Calculated properties

With HISS+SOC, we obtain for RbIn5S8 [C2/m, no. 12] a calculated widest gap near the Fermi level of 2.829 eV and a calculated gap between filled and empty levels of 2.829 eV.
Calculations on HgZn3S4 [Pm] with TASK yield a calculated widest gap near the Fermi level of 2.344 eV and a calculated gap between filled and empty levels of 2.344 eV.
With BEEF-vdW, we obtain for Li5CuO4 [C2/m, no. 12] a calculated widest gap near the Fermi level of 1.097 eV and a calculated gap between filled and empty levels of 1.097 eV.
In the lab, BiPO4 (P21/c) shows a band gap of 4.49 eV (powder, diffuse reflectance). Calculations on monazite-type BiPO4 [P21/c] with HSE06 hybrid DFT yield a calculated widest gap near the Fermi level of 5.387 eV and a calculated gap between filled and empty levels of 5.387 eV.
Calculations on a neutral missing rubidium atom in CsRbH2 [Cmmm, no. 65] ((110)-oriented, in-plane biaxial strain of +1.2%, supercell size 32 atoms) with LAK yield a calculated widest gap near the Fermi level of 3.046 eV and a calculated gap between filled and empty levels of 0.000 eV.
With DD-RSH-CAM, we obtain for CdHgZn2Te4 [Amm2] a calculated widest gap near the Fermi level of 1.417 eV and a calculated gap between filled and empty levels of 1.417 eV.
Calculations on a neutral missing cadmium atom (site 3 of 3) in Cd3HgZn2Te6 [P3m1, no. 156] (calculated in a cell of 36 atoms) with HSE06 hybrid DFT (remark: doubtful) yield a calculated widest gap near the Fermi level of 1.037 eV.
Calculations on a neutral In vacancy in Ba3InSe4Cl [I4/mcm] (36-atom cell) with DFT (PBEsol) (remark: doubtful) yield a calculated widest gap near the Fermi level of 0.610 eV.
With HSEsol, we obtain for a tungsten-for-molybdenum substitution in Cu2MoSe4 [I-42m, no. 121] (site fraction 1/5) a calculated widest gap near the Fermi level of 1.556 eV and a calculated gap between filled and empty levels of 1.556 eV.
Calculations on MgZnSeTe [R3m, no. 160] with HSE06 hybrid DFT yield a calculated widest gap near the Fermi level of 2.501 eV and a calculated gap between filled and empty levels of 2.501 eV.
With DFT (PBEsol), we obtain for a fluorine-for-oxygen substitution (site 1 of 2) in Na5NpO6 [C2/m, no. 12] (site fraction 1/18) a calculated widest gap near the Fermi level of 1.315 eV and a calculated gap between filled and empty levels of 0.021 eV.
In experiments on Si0.4Ge0.6 (alloy, amorphous), the optical gap is 1.41 eV (film, hydrogenated alloy). With HSE06 hybrid DFT, we obtain for a neutral Si interstitial in Ge3Si2 [Imm2] (30-atom cell) a calculated widest gap near the Fermi level of 0.287 eV and a calculated gap between filled and empty levels of 0.000 eV.
Experimentally, undoped SnS2 (P-3m1) has a band gap of 2.34 eV (indirect absorption edge at 5-300 K). With WC, we obtain for a rhodium-for-tin substitution in stannic sulfide [I41/amd, no. 141] (site fraction 1/8) a calculated widest gap near the Fermi level of 1.017 eV and a calculated gap between filled and empty levels of 0.000 eV.
Calculations on Ga7AlP4As4 [P3m1, no. 156] with HSE06 hybrid DFT yield a calculated widest gap near the Fermi level of 1.723 eV and a calculated gap between filled and empty levels of 1.723 eV.
When undoped RbSb (P212121) is measured, the band gap is 0.88 eV. Calculations on a bismuth-for-antimony substitution (7-fold site) in RbSb [P212121, no. 19] (site fraction 1/16) with SCAN0 yield a calculated widest gap near the Fermi level of 1.891 eV and a calculated gap between filled and empty levels of 1.891 eV.
As measured, SiO2 (P42/mnm) has an optical gap of 8.75 eV (single crystal, 290 K, optical absorption threshold). With r²SCAN50, we obtain for stishovite (SiO2) [P42/mnm] a calculated widest gap near the Fermi level of 12.51 eV and a calculated gap between filled and empty levels of 12.51 eV.